Simulation summary

Within PET-MAD-S 1.6 (machine-learned potential), WNa2F4Cl2 (P4/mmm) (remark: doubtful: it relaxed to a cell whose proportions differ from the given one's by over 8%) is found to have a lowest optical phonon frequency at Γ (imaginary shown as negative) of -30.75 1/cm. rock salt aluminium phosphide (Fm-3m) was studied in PET-OMat-S (machine-learned potential), where its volume equals 16.2 Å³/atom. Within PBEsol, AgAuCuSn intermetallic (P3m1) ((0001) in-plane biaxial strain of -3%, no out-of-plane cell relaxation) is found to have a density of electronic states g(E) within roughly 0.2 eV on either side of the Fermi level of 0.385 states/eV per atom, a mean Fermi velocity ⟨v_F⟩ of 9.446 10⁵ m/s and a mean in-plane normal stress in the tension-positive convention of -7.094 GPa. Hf3Si3N8 (R3) was studied in TPSS, where its volume equals 11.7 Å³/atom. In experiments on unstrained TaNO (C2/m), the volume is 13.51 Å³/atom (diffraction). gamma-TaNO ((001) in-plane biaxial strain of -1.6%) was studied in PET-OMAD-S (machine-learned potential), where its volume equals 13.1 Å³/atom. SnAu3 intermetallic (I4/mmm) was studied in PET-OMat-S (machine-learned potential) (remark: without LO-TO splitting), where its highest phonon wavenumber at q = 0 (without LO–TO splitting) equals 110 1/cm. Cu2ZnSiSe4 (I-4) was studied in r2SCAN, where its formation energy equals -0.49 eV per atom. Within PBE+D3(BJ), WTe2 (tungsten telluride) (Pmn21) is found to have a volume of 24.8 Å³/atom. Within WC, hexagonal diplatinum silicide is found to have a density of electronic states g(E) within roughly 0.2 eV on either side of the Fermi level of 0.198 states/eV per atom. CsSi (I41/acd) (+2.25% biaxial strain in the (100) plane) was studied in MACE-MPA-0 (machine-learned potential), where its energy relative to the unstrained structure equals 2.972 meV per atom and its mean in-plane normal stress in the tension-positive convention equals 0.520 GPa. ordered Mg0.5Zn0.5O (C2/m) (-3.6% uniaxial strain parallel to [100]) was studied in PBEsol, where its a equals 9.594 Å, its b lattice parameter equals 3.021 Å, its c lattice constant equals 8.513 Å, its mass density equals 5.392 g/cm^3, its average nearest-neighbour interatomic distance equals 2.095 Å and its minimum first-shell coordination distance d_min of O equals 2.088 Å. Within PBE+U, CoSr2B6O12 (R-3) is found to have a net magnetic moment μ of 0.14 μB per atom. As measured, Ag (phase not stated) has a band gap of 0 eV (a metal, no gap). Within PW91, bcc elemental silver is found to have a calculated bandgap energy of 0.00 eV. the zirconium tantalum silicide ZrTaSi2 (Cmmm) was studied in LDA, where its mean Fermi velocity ⟨v_F⟩ equals 5.013 10⁵ m/s. Within PBEsol, zinc blende tin monocarbide (F-43m) (remark: doubtful) is found to have an average electronic part of the relative permittivity of 10.26 and a directionally averaged long-wavelength refractive index of 3.204. Experiment gives unstrained BN (F-43m) a volume of 5.91 Å³/atom (diffraction). w-BN (P63mc) (+1.5% uniaxial strain along [0001]) was studied in PBEsol, where its volume equals 6.0 Å³/atom. VCl3 (vanadium trichloride) (R-3) was studied in PBE0 (remark: not the ground state), where its net magnetic moment μ equals 0.03 μB per atom. Within HSE06, the barium lead titanium oxide Ba2PbTiO6 (P4mm) is found to have a calculated bandgap energy of 2.10 eV. CO2 (carbon dioxide) (P6222) was studied in r2SCAN, where its calculated bandgap energy equals 7.09 eV. Within PBEsol, the indium gallium nitride InGa2N3 (Imm2) (at a pressure of 1 GPa) is found to have a polycrystalline transverse sound velocity of 3.577 km/s and a θ_D^el of 511.4 K. Within PET-MAD-S 1.6 (machine-learned potential), the scandium tantalum phosphide ScTaP2 (P-3m1) is found to have a volume of 17.5 Å³/atom. Within PBE, RuSe2 (ruthenium diselenide) (Pnnm) (in the unit cell of FeSe2) is found to have a bulk elastic modulus of 217 GPa. the tantalum vanadium oxide Ta3VO10 (Amm2) ((001) in-plane biaxial strain of +1.6%) was studied in PBE, where its calculated smallest direct gap equals 1.985 eV. Within LDA, Os4GeSi3 (R3) (-3% biaxial strain in the (11-20) plane) (remark: doubtful: the gap is so narrow that the bands may be inverted) is found to have an orientationally averaged effective hole mass (harmonic average) of 1.155 mₑ.